{"formula": "ordered Si₃.₅Ge₁.₅C₂", "sg": "Cm", "case": "+1.5% strain applied along the [001] axis", "xc": "GGA-PBE", "lattice constant a [Å]": 25.08, "lattice constant b [Å]": 3.336, "lattice constant c [Å]": 4.948, "density [g/cm³]": 3.783, "mean distance to the nearest neighbour [Å]": 2.023, "shortest distance from Si to its first shell of neighbours [Å]": 1.904}
{"formula": "La2CuP2Se", "sg": "P-6m2", "xc": "GGA-PBEsol", "lattice constant a [Å]": 4.358, "lattice constant c [Å]": 10.75, "density [g/cm³]": 4.528, "mean distance to the nearest neighbour [Å]": 2.535}
{"formula": "Hf4Al2CN", "sg": "P-3m1", "xc": "GGA-PBE", "lattice constant a [Å]": 3.242, "lattice constant c [Å]": 14.30, "density [g/cm³]": 10.13, "mean distance to the nearest neighbour [Å]": 2.433, "shortest distance from Al to its first shell of neighbours [Å]": 2.960, "longest distance from Al to its first shell of neighbours [Å]": 3.242}
{"formula": "Mg₂Cd₃Hg₃Se₈", "sg": "P222", "xc": "r²SCAN", "lattice constant a [Å]": 6.086, "lattice constant b [Å]": 6.124, "lattice constant c [Å]": 12.22, "density [g/cm³]": 5.904, "mean distance to the nearest neighbour [Å]": 2.610}
{"formula": "sidorenkite (Na₃MnCPO₇)", "case": "+1% strain applied along the [001] axis", "xc": "GGA-PBEsol", "lattice constant a [Å]": 5.129, "lattice constant b [Å]": 6.683, "lattice constant c [Å]": 9.061, "density [g/cm³]": 2.982, "mean distance to the nearest neighbour [Å]": 1.695, "shortest distance from P to its first shell of neighbours [Å]": 1.547, "experiment": "Na3MnCPO7 (P21/m): a = 8.986, b = 6.736, c = 5.16 Å (300 K, powder X-ray diffraction, on the paper's own axes); unstrained Na3MnCPO7 (sidorenkite, P21/m): density 2.9 g/cm³"}
{"formula": "ordered Sn₀.₂₅Ge₀.₅Si₀.₂₅", "sg": "Cm", "case": "+1.5% strain applied along the [100] axis", "xc": "GGA-PBE", "lattice constant a [Å]": 14.05, "lattice constant b [Å]": 4.177, "lattice constant c [Å]": 7.223, "density [g/cm³]": 4.652, "mean distance to the nearest neighbour [Å]": 2.517, "shortest distance from Si to its first shell of neighbours [Å]": 2.463}
{"formula": "Pd₅AgSn₂", "sg": "Amm2", "case": "at 5 gigapascals", "xc": "GGA-PBEsol", "lattice constant a [Å]": 4.574, "lattice constant b [Å]": 5.681, "lattice constant c [Å]": 9.585, "density [g/cm³]": 11.70, "mean distance to the nearest neighbour [Å]": 2.758, "mean distance from the Pd site to its 12 nearest neighbours [Å]": 2.803}
{"formula": "MnFeCl₄", "case": "2D form", "xc": "GGA-PBEsol", "lattice constant a [Å]": 3.531, "lattice constant b [Å]": 6.175, "mean distance to the nearest neighbour [Å]": 2.452, "height between the outermost atoms [Å]": 2.775}
{"formula": "Ga₂AlAs₂Sb", "sg": "I-4m2", "xc": "GGA-PBE", "lattice constant a [Å]": 4.185, "lattice constant c [Å]": 17.63, "density [g/cm³]": 4.712, "mean distance to the nearest neighbour [Å]": 2.536, "shortest distance from Al to its first shell of neighbours [Å]": 2.507, "longest distance from Al to its first shell of neighbours [Å]": 2.507}
{"formula": "A15 Mo3Pt", "sg": "Pm-3n", "case": "-0.8% uniaxial strain along [111]", "xc": "GGA-PBEsol", "lattice constant a [Å]": 4.956, "density [g/cm³]": 13.18, "mean distance to the nearest neighbour [Å]": 2.550, "shortest distance from Mo to its first shell of neighbours [Å]": 2.478, "longest distance from Mo to its first shell of neighbours [Å]": 3.063, "mean transverse strain [%]": 0.336, "experiment": "unstrained Mo3Pt (Pm-3n): a = 4.987 Å (diffraction)"}
{"formula": "KLaTi2O6", "sg": "I-42m", "xc": "GGA-PBEsol", "lattice constant a [Å]": 5.458, "lattice constant c [Å]": 7.837, "density [g/cm³]": 5.259, "mean distance to the nearest neighbour [Å]": 2.076}
{"formula": "MgZrTa₂O₈", "sg": "Cm", "xc": "GGA-PBE", "lattice constant a [Å]": 15.92, "lattice constant b [Å]": 3.738, "lattice constant c [Å]": 5.251, "density [g/cm³]": 6.441, "mean distance to the nearest neighbour [Å]": 1.954, "β of the conventional cell [°]": 92.42}
{"formula": "AuCu₂I₃", "sg": "P3m1", "case": "+2.4% strain applied along the [11-20] axis", "xc": "GGA-PBEsol", "lattice constant a [Å]": 4.277, "lattice constant c [Å]": 21.43, "density [g/cm³]": 6.775, "mean distance to the nearest neighbour [Å]": 2.612, "shortest distance from I to its first shell of neighbours [Å]": 2.580, "longest distance from I to its first shell of neighbours [Å]": 2.800}
{"formula": "YScAlN₃", "sg": "Imm2", "case": "at 12 gigapascals", "xc": "GGA-PBEsol", "lattice constant a [Å]": 3.089, "lattice constant b [Å]": 4.532, "lattice constant c [Å]": 9.283, "density [g/cm³]": 5.183, "mean distance to the nearest neighbour [Å]": 2.118, "shortest distance from N to its first shell of neighbours [Å]": 2.045}
{"formula": "CaAgAs", "sg": "P6₃/mmc", "xc": "GGA-PBEsol", "lattice constant a [Å]": 4.425, "lattice constant c [Å]": 7.692, "density [g/cm³]": 5.674, "mean distance to the nearest neighbour [Å]": 2.769}
{"formula": "CoCuAl", "sg": "F-43m", "xc": "GGA-PBE", "lattice constant a [Å]": 5.547, "density [g/cm³]": 5.817, "mean distance to the nearest neighbour [Å]": 2.402, "shortest distance from Cu to its first shell of neighbours [Å]": 2.402, "longest distance from Cu to its first shell of neighbours [Å]": 2.402}
{"formula": "SnMoS4", "sg": "Cm", "xc": "PBE+D3(BJ)", "lattice constant a [Å]": 11.44, "lattice constant b [Å]": 3.354, "lattice constant c [Å]": 6.242, "density [g/cm³]": 4.836, "mean distance to the nearest neighbour [Å]": 2.440, "β of the conventional cell [°]": 100.4}
{"formula": "Bi₂Sb₂Se₃Te₃", "sg": "Pm", "case": "ε_biax = -0.5% in the (001) plane", "xc": "PBE+D3(BJ)", "lattice constant a [Å]": 7.249, "lattice constant b [Å]": 4.180, "lattice constant c [Å]": 10.19, "density [g/cm³]": 7.096, "mean distance to the nearest neighbour [Å]": 2.907, "shortest distance from Bi to its first shell of neighbours [Å]": 2.867}
{"formula": "LuBa₂Cu₃O₆", "sg": "P4/mmm", "case": "ε_biax = +2% in the (110) plane", "xc": "r²SCAN", "lattice constant a [Å]": 3.842, "lattice constant c [Å]": 12.17, "density [g/cm³]": 6.810, "mean distance to the nearest neighbour [Å]": 2.069, "shortest distance from Cu to its first shell of neighbours [Å]": 1.802, "longest distance from Cu to its first shell of neighbours [Å]": 1.927, "experiment": "unstrained LuBa2Cu3O6 (P4/mmm): a = 3.84, c = 11.841 Å (diffraction)"}
{"formula": "InGaTe₃", "sg": "C2/m", "xc": "GGA-PBEsol", "lattice constant a [Å]": 18.08, "lattice constant b [Å]": 4.305, "lattice constant c [Å]": 8.093, "density [g/cm³]": 6.165, "mean distance to the nearest neighbour [Å]": 2.780, "β of the conventional cell [°]": 104.0}
{"formula": "In2Ga3AlAs6", "sg": "P3m1", "case": "+0.5% biaxial strain in the (0001) plane", "xc": "GGA-PBEsol", "lattice constant a [Å]": 4.127, "lattice constant c [Å]": 20.13, "density [g/cm³]": 5.121, "mean distance to the nearest neighbour [Å]": 2.483, "shortest distance from As to its first shell of neighbours [Å]": 2.446, "longest distance from As to its first shell of neighbours [Å]": 2.629}
{"formula": "WS₃", "sg": "P4/nmm", "case": "at 4.5 gigapascals", "xc": "PBE+D3(BJ)", "lattice constant a [Å]": 6.254, "lattice constant c [Å]": 5.105, "density [g/cm³]": 4.658, "mean distance to the nearest neighbour [Å]": 2.199, "shortest distance from W to its first shell of neighbours [Å]": 2.116, "longest distance from W to its first shell of neighbours [Å]": 2.282}
{"formula": "GaAl₂F₉", "sg": "P4/mmm", "xc": "GGA-PBEsol", "remark": "doubtful", "lattice constant a [Å]": 3.665, "lattice constant c [Å]": 10.98, "mean distance to the nearest neighbour [Å]": 1.817}
{"formula": "Ge₂BiSbS₅", "sg": "R3m", "xc": "rev-vdW-DF2", "lattice constant a [Å]": 3.867, "lattice constant c [Å]": 48.93, "density [g/cm³]": 5.004, "mean distance to the nearest neighbour [Å]": 2.644, "shortest distance from Bi to its first shell of neighbours [Å]": 2.703, "longest distance from Bi to its first shell of neighbours [Å]": 3.002}
{"formula": "CaCoCO₄", "sg": "Ccc2", "xc": "PBE+U", "lattice constant a [Å]": 8.664, "lattice constant b [Å]": 15.43, "lattice constant c [Å]": 5.975}
{"formula": "LaLuAl₂O₆", "sg": "Pmma", "xc": "GGA-PBE", "lattice constant a [Å]": 7.522, "lattice constant b [Å]": 5.313, "lattice constant c [Å]": 5.331, "density [g/cm³]": 7.231, "mean distance to the nearest neighbour [Å]": 1.989, "shortest distance from Lu to its first shell of neighbours [Å]": 2.239}
{"formula": "hexagonal WO₃", "sg": "P6/mmm", "case": "+3% strain applied along the [1-100] axis", "xc": "GGA-PBEsol", "lattice constant a [Å]": 7.563, "lattice constant c [Å]": 3.803, "density [g/cm³]": 6.243, "mean distance to the nearest neighbour [Å]": 1.912, "shortest distance from O to its first shell of neighbours [Å]": 1.898, "longest distance from O to its first shell of neighbours [Å]": 1.940, "experiment": "unstrained WO3 (P21/c): density 7.16 g/cm³ (specific gravity); unstrained WO3 (P6/mmm): a = 7.298, c = 3.899 Å (powder, diffraction)"}
{"formula": "Pb₂SnTiO₆", "sg": "P4mm", "case": "ε_biax = -1% in the (001) plane", "xc": "GGA-PBEsol", "lattice constant a [Å]": 5.558, "lattice constant c [Å]": 4.242, "density [g/cm³]": 8.578, "mean distance to the nearest neighbour [Å]": 2.040, "shortest distance from Ti to its first shell of neighbours [Å]": 1.751, "longest distance from Ti to its first shell of neighbours [Å]": 1.951}
{"formula": "BaPbZr₂O₆", "sg": "Pmm2", "case": "ε_biax = +1.5% in the (100) plane", "xc": "GGA-PBEsol", "lattice constant a [Å]": 4.120, "lattice constant b [Å]": 8.435, "lattice constant c [Å]": 4.259, "density [g/cm³]": 6.988, "mean distance to the nearest neighbour [Å]": 2.176, "shortest distance from O to its first shell of neighbours [Å]": 2.001}
{"formula": "Mo4Se5S3", "sg": "Cm", "xc": "r2SCAN+D3(BJ)", "lattice constant a [Å]": 11.26, "lattice constant b [Å]": 6.505, "lattice constant c [Å]": 7.452, "density [g/cm³]": 6.194, "mean distance to the nearest neighbour [Å]": 2.452, "β of the conventional cell [°]": 120.8}
{"formula": "BaCaF2Cl2", "sg": "R-3m", "case": "at 1 GPa", "xc": "GGA-PBE", "lattice constant a [Å]": 4.166, "lattice constant c [Å]": 28.65, "density [g/cm³]": 3.311, "mean distance to the nearest neighbour [Å]": 2.739, "shortest distance from Ca to its first shell of neighbours [Å]": 2.508, "longest distance from Ca to its first shell of neighbours [Å]": 2.508}
{"formula": "Bi₂Sb₂P₃I₃", "sg": "Cm", "case": "ε_biax = +0.5% in the (001) plane", "xc": "PBE+D3(BJ)", "lattice constant a [Å]": 21.90, "lattice constant b [Å]": 3.909, "lattice constant c [Å]": 7.175, "density [g/cm³]": 6.183, "mean distance to the nearest neighbour [Å]": 2.718, "shortest distance from Bi to its first shell of neighbours [Å]": 2.646}